Compound  Space group  Case  Theory  Remark  Result  lab value
cristobalite-type BAsO₄  I4̄  neutral oxygen vacancy defect (Vac_O), supercell size: 30 atoms  PBE0@PBE  -  calculated largest gap near E_F 5.790 eV; calculated highest occupied to lowest unoccupied eigenvalue gap 5.790 eV  -
zinc blende SiGe  -  -  B3LYP  -  calculated largest gap near E_F 1.781 eV; calculated highest occupied to lowest unoccupied eigenvalue gap 1.781 eV  Si0.5Ge0.5 (alloy, amorphous): optical gap = 1.45 eV (film, hydrogenated a-Si,Ge:H, about 50 at.% Ge, glow discharge, Tauc plot)
InScYN₃  P3m1  tin dopant on a scandium site (Sn_Sc), on 1 of 4 sublattice sites  PBE  -  calculated largest gap near E_F 0.695 eV; calculated highest occupied to lowest unoccupied eigenvalue gap 0.000 eV  -
GaInN₂  I4̄2d  -  PBE0  -  calculated largest gap near E_F 2.175 eV; calculated highest occupied to lowest unoccupied eigenvalue gap 2.175 eV  In0.5Ga0.5N (alloy, wurtzite, P63mc): band gap = 1.75 eV (film, 295 K, optical absorption)
Zn₄SeS₃  P4̄3m  -  PBE0@PBE  -  calculated largest gap near E_F 3.698 eV; calculated highest occupied to lowest unoccupied eigenvalue gap 3.698 eV  -
rhombohedral NaAsF₆  R3̄  phosphorus dopant on an arsenic site (P_As), on 1 of 4 sublattice sites  r2SCAN+rVV10  -  calculated largest gap near E_F 5.874 eV; calculated highest occupied to lowest unoccupied eigenvalue gap 5.874 eV  -
elpasolite LuLiCs₂Cl₆  -  bismuth dopant on a lutetium site (Bi_Lu), on 1 of 4 sublattice sites  HSE06@PBE  -  calculated largest gap near E_F 5.299 eV; calculated highest occupied to lowest unoccupied eigenvalue gap 5.299 eV  -
2H-MoSe₂  -  neutral interstitial lithium (Liᵢ), supercell size: 24 atoms  PBEsol  -  calculated largest gap near E_F 0.608 eV; calculated highest occupied to lowest unoccupied eigenvalue gap 0.000 eV  undoped MoSe2 (layer-type, P63/mmc): band gap = 1.1 eV
SnZrSr₂O₆  I4/m  sodium dopant on a strontium site (Na_Sr), on 1 of 6 sublattice sites  PBEsol  doubtful: the moment doesn't fit the electron count, so bands are partly filled on this k-mesh  calculated largest gap near E_F 4.068 eV; calculated highest occupied to lowest unoccupied eigenvalue gap 0.000 eV  -
TiHfO₄  C2/m  -  r2SCAN  -  calculated largest gap near E_F 3.664 eV; calculated highest occupied to lowest unoccupied eigenvalue gap 3.664 eV  TiHfO4 (orthorhombic, Pbcn): optical gap = 3.42 eV (nanostructure, nanocrystalline sputtered film, allowed indirect transition, optical transmission)
SnHfS₃Se  P3m1  neutral sulfur-on-tin antisite defect (S_Sn), supercell size: 24 atoms  PBE+D3(BJ)  -  calculated largest gap near E_F 0.342 eV; calculated highest occupied to lowest unoccupied eigenvalue gap 0.342 eV  -
Ga₅In₃N₈  P3m1  aluminum dopant on a gallium site (Al_Ga) (site 3 of 5), on 1 of 15 sublattice sites  PBE0@PBE  -  calculated largest gap near E_F 1.964 eV; calculated highest occupied to lowest unoccupied eigenvalue gap 1.964 eV  -
AgBS2  I-42d  -  RPBE  -  calculated largest gap near E_F 2.137 eV; calculated highest occupied to lowest unoccupied eigenvalue gap 2.137 eV  -
Cs2PtI6  Fm-3m  -  HSE06  -  calculated largest gap near E_F 1.354 eV; calculated highest occupied to lowest unoccupied eigenvalue gap 1.354 eV  optical gap = 1.3 eV (powder, UV-vis-NIR with integrating sphere)
Ge₂SiN₄  Cc  neutral silicon-on-germanium antisite defect (Si_Ge) (site 2 of 2), supercell size: 28 atoms  LDA  -  calculated largest gap near E_F 2.677 eV; calculated highest occupied to lowest unoccupied eigenvalue gap 2.677 eV  -
Al4P2AsSb  Pm  Se substituting for As, 1 in 4  HSE06+D3(BJ)  -  calculated largest gap near E_F 1.052 eV; calculated highest occupied to lowest unoccupied eigenvalue gap 0.000 eV  -
ZnCa₄O₅  I4/m  -  revPBE  -  calculated largest gap near E_F 3.098 eV; calculated highest occupied to lowest unoccupied eigenvalue gap 3.098 eV  -
TiZrHf₂O₈  I4̄2m  -  HSEsol  -  calculated largest gap near E_F 5.016 eV; calculated highest occupied to lowest unoccupied eigenvalue gap 5.016 eV  -
rock-salt SrO  Fm-3m  -  PBE+D3  -  calculated largest gap near E_F 3.365 eV; calculated highest occupied to lowest unoccupied eigenvalue gap 3.365 eV  band gap = 5.8 eV
AlGa₅N₆  R3  iron dopant on a gallium site (Fe_Ga) (site 1 of 3), 20% Fe substitution  r2SCAN  doubtful: two programs disagree under PBEsol  calculated largest gap near E_F 1.402 eV; calculated highest occupied to lowest unoccupied eigenvalue gap 1.402 eV  -
RbBr  P4/mmm  neutral native bromine interstitial (Brᵢ), (001)-oriented, in-plane biaxial strain of +1%, supercell size 32 atoms  PBE  -  calculated largest gap near E_F 2.366 eV; calculated highest occupied to lowest unoccupied eigenvalue gap 0.365 eV  undoped RbBr (Fm-3m): band gap = 7.2 eV
TiPtSi  I-4m2  under -0.8% of biaxial strain in the (001) plane (on the ordered crystal's own axes)  WC  -  calculated largest gap near E_F 0.897 eV; calculated highest occupied to lowest unoccupied eigenvalue gap 0.897 eV  -
B₆PN₅  P31m  neutral interstitial oxygen (Oᵢ), supercell size: 36 atoms  GFN1-xTB (tight binding)  -  calculated largest gap near E_F 2.933 eV; calculated highest occupied to lowest unoccupied eigenvalue gap 2.933 eV  -
Bi2Te2Se  -  sheet  PBE  -  calculated largest gap near E_F 0.861 eV; calculated highest occupied to lowest unoccupied eigenvalue gap 0.861 eV  -
chalcopyrite MgSiN2  I-42d  -  HSE06  -  calculated largest gap near E_F 4.764 eV; calculated highest occupied to lowest unoccupied eigenvalue gap 4.764 eV  MgSiN2 (Pna21): band gap = 5.6 eV (X-ray emission and absorption)
TaNaN₂  R3̄m  neutral tantalum vacancy defect (Vac_Ta), supercell size: 28 atoms  HSE06  doubtful: the moment doesn't fit the electron count, so bands are partly filled on this k-mesh  calculated largest gap near E_F 1.617 eV; calculated highest occupied to lowest unoccupied eigenvalue gap 0.000 eV; total magnetic moment per cell 2 μ_B; highest spin moment of any atom 0.366 μ_B  -
AlGa₃N₄  P3m1  cadmium dopant on an aluminum site (Cd_Al), (0001)-oriented, in-plane biaxial strain of +3%, 1 of 4 sites doped  PBE  -  calculated largest gap near E_F 1.727 eV; calculated highest occupied to lowest unoccupied eigenvalue gap 0.000 eV  Al0.25Ga0.75N (alloy): optical gap = 4.2 eV (film, nanostructure, 10 K, approximate absorption edge, waveguide layer in GaN quantum dot heterostructure, photoluminescence excitation)
ferroelectric orthorhombic HfO₂  -  -  HSEsol  -  calculated largest gap near E_F 6.004 eV; calculated highest occupied to lowest unoccupied eigenvalue gap 6.004 eV  HfO2 (phase not stated): band gap = 6.0 eV
chalcopyrite AlCuS₂  I4̄2d  neutral interstitial oxygen (Oᵢ), supercell size: 32 atoms  r2SCAN  -  calculated largest gap near E_F 1.756 eV; calculated highest occupied to lowest unoccupied eigenvalue gap 1.756 eV  undoped AlCuS2 (chalcopyrite, I-42d): band gap = 3.5 eV (298 K)
beta-Si₃N₄  P6₃/m  carbon dopant on a nitrogen site (C_N) (site 1 of 2), on 1 of 24 sublattice sites  HSE06@PBE  -  calculated largest gap near E_F 2.824 eV; calculated highest occupied to lowest unoccupied eigenvalue gap 2.290 eV; total magnetic moment per cell 1 μ_B; highest spin moment of any atom 0.225 μ_B  undoped Si3N4 (amorphous): band gap = 5.0 eV (approximate value)
BaSrTi2O6  P4mm  -  PBEsol  -  calculated largest gap near E_F 1.815 eV; calculated highest occupied to lowest unoccupied eigenvalue gap 1.815 eV  Ba0.5Sr0.5TiO3 (alloy, Pm-3m): optical gap = 3.96 eV (film)
ZrHf₂S₆  R3̄  -  r2SCAN+rVV10  -  calculated largest gap near E_F 1.070 eV; calculated highest occupied to lowest unoccupied eigenvalue gap 1.070 eV  -